Simulation summary

## rutile ruthenium dioxide
PBEsol results
(ρλ)_c: 11.15 10⁻¹⁶ Ω m²

## beta-lithium aluminide (Fd-3m, cubic), uniaxial [110] strain of -1%
PET-OMat-S (machine-learned potential) results
E(ε) − E(0): 0.399 meV atom⁻¹
uniaxial stress (tension positive): -0.809 GPa

## antifluorite rubidium telluride
r²SCAN results
volumetric mass density: 3.164 g/cm3
average nearest-neighbor distance ⟨d_NN⟩: 3.706 Å
unit-cell parameter a: 8.558 Å
mean distance between the tellurium site and the 8 closest atoms: 3.706 Å
experiment: a = 8.49 Å (powder); Rb2Te (phase not stated): density = 3.62 g/cm³ (pycnometric)

## LiBaSb (P6₃/mmc, hexagonal)
PET-OMAD-S (machine-learned potential) results
E_form: -0.95 eV atom⁻¹

## YPtP (F-43m, cubic)
PBEsol results
E_form: -1.08 eV atom⁻¹

## hexagonal tantalum disilicide
PBEsol results
single-crystal elastic constant C33: 488.3 GPa
single-crystal elastic constant C44: 141.3 GPa
ν_VRH: 0.195
polycrystalline longitudinal elastic wave velocity v_l: 6.607 km s⁻¹
speed of sound (shear waves, polycrystal): 4.069 km s⁻¹
Debye characteristic temperature from elastic data: 550.4 K
experiment: C33 = 467.7 GPa (resonant ultrasound spectroscopy), C44 = 143.7 GPa (295 K, resonant ultrasound spectroscopy), Poisson's ratio = 0.19 (295 K, resonant ultrasound spectroscopy), Debye temperature = 552 K (from elastic constants, resonant ultrasound)

## A15 Ta₃Au
PET-OMAD-S (machine-learned potential) results
average volume per atom: 17.3 A^3/atom
experiment: volume = 17.78 Å³/atom (diffraction)

## RhCu (P3m1, trigonal), lattice parameters set to AlCu values
LDA results
density of states within about 0.2 eV of the Fermi energy: 1.142 states/eV per atom
⟨v_F⟩: 3.073 10⁵ m/s

## hexagonal Li3P (P63/mmc), +1% biaxial strain in the (0001) plane
GW (G0W0@PBE) results
calculated band gap: 1.51 eV

## SrGaSnH (P3m1, trigonal)
PBEsol results
unit-cell parameter a: 4.422 Å
c-axis lattice parameter: 5.017 Å
volumetric mass density: 5.415 g/cm3
average nearest-neighbor distance ⟨d_NN⟩: 2.173 Å
shortest Ga–neighbor distance in the first coordination shell: 1.733 Å
longest Ga–neighbour distance in the first coordination sphere: 1.733 Å
experiment: a = 4.483, c = 5.191 Å (diffraction)

## Zr₂TaC₃ (I4/mmm, tetragonal)
optB88-vdW results
density of states within about 0.2 eV of the Fermi energy: 0.234 states/eV per atom

## ordered CdTe₀.₇₅S₀.₂₅ (Cm, monoclinic)
PBEsol results
polycrystalline longitudinal elastic wave velocity v_l: 3.343 km s⁻¹
speed of sound (shear waves, polycrystal): 1.576 km s⁻¹
Debye characteristic temperature from elastic data: 166.9 K